DFT results

| Compound | Symmetry | System | observed | Functional | Remark | Result |
|---|---|---|---|---|---|---|
| LaZn<sub>3</sub>As<sub>3</sub> | Pnma | - | - | r²SCAN+rVV10 | with most of the surface rearranged | elongation ratio of the Wulff shape 1.023; ECS flatness 1.17; largest {hkl} Wulff area fraction 41 %; weighted surface energy of the Wulff shape 0.78 J m-2; E<sub>form</sub> (5 nm NP) -0.579 eV/atom; equilibrium morphology sphericity 0.91 |
| BaGeS3 | P21/c | - | - | r²SCAN+rVV10 | - | shear modulus μ 14 GPa; Young's modulus E 37 GPa |
| BiIrO4 | P21/c | - | - | r2SCAN | - | elongation ratio of the Wulff shape 1.27; ECS flatness 1.432; largest {hkl} Wulff area fraction 41 %; weighted surface energy of the Wulff shape 0.71 J m-2; E<sub>form</sub> (5 nm NP) -0.935 eV/atom; equilibrium morphology sphericity 0.86 |
| Sn<sub>5</sub>W<sub>8</sub>O<sub>22</sub> | P6<sub>3</sub>/m | In<sub>Sn</sub> | - | the study of a defect (r²SCAN, against HSE06's band edges) | - | defect formation energy for a midgap Fermi level, minimized over the allowed atomic chemical potentials 0.77 eV |
| LaYO<sub>2</sub>(O<sub>2</sub>) | Cm | - | - | PBE0 | - | PBE0 band gap 6.27 eV |
| Y<sub>11</sub>Mg<sub>9</sub>Co<sub>4</sub> | Cmmm | - | - | r2SCAN | - | ΔH<sub>f</sub> -0.10 eV/atom |
| Ni<sub>2</sub>Co<sub>3</sub>O<sub>8</sub> | C2/m | neutral V<sub>O</sub>, O-rich | - | r2SCAN | - | formation enthalpy 2.44 eV |
| magnesium iodate | P3 | scheme: MBD-FI, parts: layers | - | HSE06+MBD-FI (on r²SCAN+rVV10's structures) | - | exfoliation energy at the HSE06+MBD-FI level 59.3 meV Å⁻² |
| rutile SnO2 | P42/mnm | - | volume = 11.92 Å³/atom (diffraction) | r²SCANh | - | volume 11.9 A^3/atom |
| Mg<sub>2</sub>Ni<sub>2</sub>Ta<sub>2</sub>O<sub>9</sub> | P-3c1 | neutral V<sub>Ni</sub>, Ni-rich | - | r²SCAN+U | - | formation enthalpy 5.35 eV |
| HfTaSe | P4/nmm | - | - | optB86b-vdW | - | ΔH<sub>f</sub> -0.41 eV/atom |
| (10-14) BaSr<sub>2</sub>PbF<sub>8</sub> surface | R-3m | - | - | r2SCAN | - | ionization potential 6.61 eV |